Computed values

oxygen (O) (No. 136) (at 4.5 GPa) was studied in r²SCAN+D3(BJ) (remark: doubtful: two programs disagree under rVV10), where its volume per atom equals 12.8 Å3/atom.

Ni2RhTi (No. 139) (at 4.5 GPa) was studied in TPSS, where its net magnetic moment μ equals 0.21 μB per atom.

Within DFT (LDA), Cu2AgPS4 (No. 121) (remark: doubtful: it includes the strain energy of another functional's geometry) is found to have a formation energy per atom of -0.35 eV/atom.

InPdAgLa (No. 160) was studied in DFT (LDA), where its density of states within about 0.2 eV of the Fermi energy equals 0.763 states/eV per atom and its mean Fermi speed equals 3.965 10⁵ m/s.

cubic BaF2 (Fm-3m) was studied in LMBJ, where its calculated minimum direct band gap equals 10.14 eV. In the lab, it shows a smallest direct gap of 11.0 eV (far-UV reflectance).

Ba2LiAuAs2 (P-6m2) (-1% biaxial strain in the (10-10) plane) was studied in DFT-r2SCAN, where its density of states within about 0.2 eV of the Fermi energy equals 0.022 states/eV per atom, its strain energy per atom equals 1.661 meV/atom and its ⟨σ_∥⟩ (tension positive) equals -0.996 GPa.

Sc2HgSe2Te2 (No. 5) (+3% biaxial strain in the (001) plane) was studied in N12, where its strain energy per atom equals 6.265 meV/atom and its ⟨σ_∥⟩ (tension positive) equals 1.075 GPa.

Pt3NbS8 (No. 164) was studied in rVV10, where its incompressibility equals 47 GPa.

Within DFT-PBEsol, SnNiSb (No. 166) is found to have a formation energy per atom of -0.15 eV/atom.

Within PBEsol+DMFT, Sn4TiS4Se6 (P3m1) is found to have a maximum dynamically screened moment of a d shell in the paramagnetic state of 0.000 μ_B and a largest unscreened (instantaneous) d-shell local moment of 1.426 μ_B.

Within HSE06+D3(BJ), CdSn3O4 (Amm2) (-1% biaxial strain in the (001) plane) (remark: doubtful) is found to have a calculated minimum direct band gap of 1.859 eV.

Within DFT-HSE06, NbTaTi2Ge4As4 (No. 107) is found to have a density of states within about 0.4 eV of the Fermi energy of 0.223 states/eV per atom, a largest normal-mode wavenumber at the simulation cell's Brillouin-zone center of 317.5 cm^-1 and an excess enthalpy over a mechanical mixture of P4mm TiNbGe2As2 and P4mm TiTaGe2As2 of -0.307 meV/atom.

Within MS1, Y2CS (No. 160) is found to have an electron effective mass of 0.30 m_e.

Within DFT-HSE06, WMoGa2O8F2 (No. 115) (+1.6% uniaxial strain along [100]) is found to have a c lattice constant of 4.007 angstrom, a theoretical density of 5.227 g/cm³, a mean nearest-neighbor separation of 1.808 angstrom, a minimum first-shell coordination distance d_min of F of 1.939 angstrom, a maximum first-shell bond length around fluorine of 2.069 angstrom and a mean ε_trans of -0.501 %.

ScHOSe (No. 11) was studied in DFT-PBEsol, where its volume per atom equals 13.9 Å3/atom.

Within r²SCAN+rVV10, VNb3CN2 (No. 71) is found to have a density of states within about 0.2 eV of the Fermi energy of 0.514 states/eV per atom.

NbLa2AsO8 (No. 119) (+1% biaxial strain in the (100) plane) was studied in DFT-PBEsol, where its calculated bandgap energy equals 4.16 eV.

Within r²SCAN+rVV10, AlB2-type manganese diboride is found to have a volume per atom of 7.8 Å3/atom. Measurements on it find a volume of 7.93 Å³/atom (diffraction).

Within DFT-r2SCAN, BiMg4AsN6 (No. 8) (on the lattice of Mg4BiSbN6) is found to have a wavenumber of the lowest-lying optical phonon at the Brillouin zone centre (negative if imaginary) of 134.1 cm^-1, an orientationally averaged electronic relative permittivity ε_r,∞ of 5.649 and a polarization-averaged long-wavelength refractive index of 2.377.

wurtzite zinc telluride (No. 186) (+2.4% biaxial strain in the (0001) plane, other dimensions held) was studied in GW (G0W0@r²SCAN), where its calculated bandgap energy equals 2.25 eV. In experiments on ZnTe (P63mc), the band gap is 2.3 eV (nanostructure, micro-photoluminescence of single nanowires at room temperature).

Within PET-OMat-S (machine-learned potential), NiCo3Pd2Pt2 (No. 12) is found to have an elastic Debye temperature θ_D of 362.8 K.

Within DFT-HSE06, Zn2Mg3O5 (No. 166) (at 2 GPa) is found to have a calculated bandgap energy of 4.80 eV.

AlMgPSe (No. 160) was studied in PET-OMat-S (machine-learned potential), where its volume per atom equals 23.6 Å3/atom.

Within DFT-r2SCAN, SnSi3 (Fmm2) is found to have a polycrystalline transverse sound velocity of 3.455 km/s and an elastic Debye temperature θ_D of 392.8 K.